Calculated properties

crystal & symmetry & method & mean atomic volume [Å³/atom] & experiment \\
\hline
CdSb (cadmium antimonide) & Pbca, No. 61 & HSE06 & 29.4 & volume 28.46 Å³/atom (diffraction) \\
Ag$_2$KPS$_4$ & I$\bar{4}$2m, No. 121 & RPBE & 25.0 & volume 22.56 Å³/atom (diffraction) \\
Ru$_2$MnGe (ruthenium manganese germanide) & Fm$\bar{3}$m, No. 225 & revPBE & 13.7 & - \\
α-WC & - & PBE & 10.5 & volume 10.38 Å³/atom (300 K, diffraction) \\
Gd2O3 & Ia-3 & PBE0 & 15.8 & volume 15.70 Å³/atom (diffraction) \\
Na$_6$Si$_3$OS$_8$ & P2$_1$/c, No. 14 & revPBE+D3 & 20.6 & - \\
K2ZnSn2Se6 & P4/ncc & PBE & 32.3 & volume 29.55 Å³/atom (293 K, diffraction) \\
MgCaSiO$_4$ olivine & - & revTPSS & 12.3 & volume 12.20 Å³/atom (diffraction) \\